Calculated properties

Compound, Space group, Functional, Remark, Formation energy per atom [eV/atom], lab value
Y2Sb, "I4/mmm, tetragonal", DFT-r2SCAN, -, -0.96, -
MgCd2Hf3N6, "P31m, trigonal", SevenNet-l3i5 (machine-learned potential), -, -1.03, -
Cd3Se2Te, "Imm2, orthorhombic", DFT-r2SCAN, -, -0.69, -
VRuNiGa, I-4m2, DFT-PBEsol, -, -0.35, -
PtGeSb, "P21/c, monoclinic", SG4, doubtful: it includes the strain energy of another functional's geometry, -0.48, -
RuIr2Co, "I-4m2, tetragonal", r2SCAN+rVV10, "doubtful: a missing or small moment may come from starting with too little spin, or none", 0.10, -
Ba4Pb2HfO8, I4/mmm, SevenNet-0 (machine-learned potential), -, -2.36, -
Au3Cu2, "Immm, orthorhombic", DFT-HSE06, doubtful: it includes the strain energy of another functional's geometry, -0.06, -
MgHfZr3N5, Cm, DFT-PBEsol, -, -1.84, -
Bi2Te2Se, Cm, r2SCAN+rVV10, doubtful: it includes the strain energy of another functional's geometry, -0.30, "Bi2Te2Se (R-3m): formation enthalpy = -101.6 kJ/mol (powder, 298 K, EMF of concentration cells)"
FeMn2Pd2Ni3, "P2/m, monoclinic", DFT-PBEsol, not the ground state, 0.03, -
WTi2S6, "P-31m, trigonal", PET-OMat-S (machine-learned potential), -, -0.89, -
Sc5Ru4Au, "P4/mmm, tetragonal", DFT-PBEsol, -, -0.62, -
H6InGaN2F6, "Cm, monoclinic", DFT (LDA), doubtful: it includes the strain energy of another functional's geometry, -1.77, -
Pd2CuIn, "I4/mmm, tetragonal", r2SCAN-L, doubtful: it includes the strain energy of another functional's geometry, -0.40, -
CsI2, "C2/m, monoclinic", DFT-r2SCAN, -, -1.37, -
Ti3Ni4Ge2SnSi, "Imm2, orthorhombic", TM, doubtful: it includes the strain energy of another functional's geometry, -0.62, -
La5NiTe2, "Pbam, orthorhombic", DFT (LDA), doubtful: it includes the strain energy of another functional's geometry, -0.83, -
SrSnF6, Fm-3m, PBEsol+D3(BJ), -, -3.05, -
Bi2Sb4S4Te5, Cm, r2SCAN+rVV10, -, -0.25, -
Y3Cu2Al, "P4/mmm, tetragonal", DFT-HSE06, doubtful: it includes the strain energy of another functional's geometry, -0.34, -
L12 TiPt3, "Pm-3m, cubic", r2SCAN+SOC, doubtful: it includes the strain energy of another functional's geometry, -0.90, -
Ti4IrAu, "P4/mmm, tetragonal", DFT-r2SCAN, -, -0.58, -
PtZnIn, "F-43m, cubic", DFT-HSE06, doubtful: it includes the strain energy of another functional's geometry, -0.51, -